Calculated properties

Q: What does r2SCAN+U give for Cs4BiFeO6 (space group Pmmn)?
A: The magnetic moment is 0.0 μB per atom.

Q: What does r2SCAN+rVV10 give for Ba2In4AsP3 (space group P3m1)?
A: The volume is 28 Å³ per atom.

Task: estimate the r²SCAN result for LaGaTeO6 (space group P312).
Answer: volume 13 Å³ per atom

Task: estimate the r²SCAN result for Ta9Ir8AuGa2Ge7 (space group Imm2).
Answer: formation energy -0.6 eV per atom

Task: estimate the HSE result for GaGePN4 (space group R3).
Answer: calculated band gap 4.8 eV

Task: estimate the r²SCAN result for the bismuth niobium sulfide BiNb3S6 (space group P6_322) (temperature: 300).
Answer: share of the heat-carrying phonons' scattering that is by four-phonon collisions at 300 K by the Boltzmann equation in r2SCAN 4.6 % and free path beyond which half of the heat is carried at 300 K by the Boltzmann equation in r2SCAN 25.8 nm

Experiment gives CdS (greenockite, P63mc) a thermal conductivity of 14 W/(m K) (in the basal plane).
Q: What does r²SCAN give for zinc-blende cadmium sulphide (space group F-43m) (temperature: 300, grain: 50)?
A: The lattice thermal conductivity in its best direction at 300 K by the Boltzmann equation in r2SCAN is 14.92 W/(m K), the mean lattice thermal conductivity with one isotope of each element at 300 K by the Boltzmann equation in r2SCAN is 15.73 W/(m K), the share of the heat-carrying phonons' scattering that is by four-phonon collisions at 300 K by the Boltzmann equation in r2SCAN is 33.5 %, the free path beyond which half of the heat is carried at 300 K by the Boltzmann equation in r2SCAN is 155.2 nm, the lattice thermal conductivity along a at 300 K by the Boltzmann equation in r2SCAN is 14.92 W/(m K) and the lattice thermal conductivity along b at 300 K by the Boltzmann equation in r2SCAN is 14.92 W/(m K).

Q: What does r²SCAN give for the nickel platinum silicide NiPt7Si4 (space group P-42m)?
A: The volume is 15 Å³ per atom.

Q: What does r²SCAN give for the (101) surface of tungsten molybdenum boride WMoB4 (space group Pmmn)?
A: The surface energy is 3.1 J/m².

Task: estimate the r2SCAN with the coupling to phonons result for YSc7O7 (space group F-43m) (spin-orbit: if heavy).
Answer: Sommerfeld coefficient γ in r2SCAN, with any correction for spin-orbit coupling 37.51 mJ/(mol K²)

Q: What does r2SCAN+U give for the (10-1) surface of copper tantalum oxide Cu3Ta7O19 (space group P2_1/m)?
A: The surface energy is 1.2 J/m².

Q: What does r²SCAN give for MgZnSc6Ti8N16 (space group P222)?
A: The calculated band gap is 0.0 eV.

Q: What does perturbation theory (r2SCAN) give for NbCoGe (space group F-43m) (temperature: 300, bands: hse06, carriers: holes, doping: 19)?
A: The electronic permittivity, as AMSET was given it is 20.5.

Experiment gives Ti5O9 (P-1) a formation enthalpy of -3.1978 eV/atom (298 K).
Task: estimate the r²SCAN result for Ti5O9 (space group C2/m).
Answer: formation energy -3.2 eV per atom

Q: What does r²SCAN give for zinc nitride fluoride (space group Pna2_1)?
A: The energy above competing phases is 8 meV/atom.

Experiment gives Zn2SiO4 (willemite, R-3) a density of 4 g/cm³ (specific gravity of mineral).
Q: What does r²SCAN give for zinc silicate (space group Fddd)?
A: The density is 4.99 g/cm³, the energy above competing phases is 94 meV/atom and the cohesive energy is 4.88 eV/atom.

Task: estimate the r2SCAN+rVV10 result for silver aluminium selenide (space group Pna2_1).
Answer: shear modulus 17 GPa and Young's modulus 47 GPa

Task: estimate the GGA-PBEsol result for LiCu2Si (space group Fm-3m) (wavelength: 633, thickness: 10).
Answer: least plasma energy over polarisations 7.69 eV, ratio of the second-greatest to the greatest of the three principal plasma energies 1, width of the clear window above the lowest plasmon 0.00 eV, reflectance at 633 nm 28 %, plasmonic quality −ε1/ε2 at 633 nm 0.20 and lightness L* 59

Task: estimate the r²SCAN result for the strontium iron oxide SrFe2O4 (space group Pnma).
Answer: bulk modulus 169 GPa

When LiBO2 (P21/c) is measured, the optical gap is 7.56 eV (vacuum-UV transmission cutoff).
Task: estimate the G₀W₀@r2SCAN result for gamma-lithium metaborate.
Answer: least direct gap by G0W0 from r2SCAN 10.92 eV and excess of the least direct gap over the band gap by G0W0 from r2SCAN 0.09 eV

In experiments on Na2BeF4 (P21/c), the volume is 12.51 Å³/atom (diffraction).
Q: What does r²SCAN give for sodium tetrafluoroberyllate (space group Cmcm)?
A: The volume is 12 Å³ per atom.

Task: estimate the r2SCAN+rVV10 result for the mercury zinc sulfide HgZnS2 (space group I-42d).
Answer: volume 22 Å³ per atom

Q: What does HSE give for ScAsS4 (space group P-1)?
A: The magnetic moment is 0.0 μB per atom.

Q: What does r2SCAN+rVV10 give for Cs2HgSiTe4 (space group C2/c)?
A: The formation energy is -0.7 eV per atom.

Q: What does HSE give for the copper iridium oxide CuIrO2 (space group R-3m)?
A: The magnetic moment is 0.0 μB per atom.

Q: What does HSE give for wurtzite beryllium telluride?
A: The magnetic moment is 0.0 μB per atom.

Task: estimate the r²SCAN result for the (02-21) magnesium orthovanadate surface (space group R-3m).
Answer: surface energy 1.0 J/m²

Task: estimate the r2SCAN+rVV10 result for In5SbTe4 (space group I4/mmm).
Answer: calculated band gap 0.0 eV

Task: estimate the HSE result for MnSiN2 (space group Pna21).
Answer: calculated least direct gap 4.35 eV

Task: estimate the r2SCAN+rVV10 result for the cesium iron aluminum hydride CsFeAlH6 (space group P312).
Answer: density 3.55 g/cm³, energy above competing phases -16 meV/atom and cohesive energy 2.84 eV/atom

Task: estimate the HSE result for delafossite CuRhO2 (space group R-3m).
Answer: magnetic moment 0.0 μB per atom

Q: What does r2SCAN+DMFT at 600 K with no U on the anions and a fixed double counting, paramagnetic, from the conductivity under 0.5 eV give for Fe2GaAs2 (space group Pm) (double counting: fixed, bands: r2scan, kelvin: 600, wavelength: 5000)?
A: The plasma energy of the conductivity under 0.5 eV by DMFT is 3.44 eV.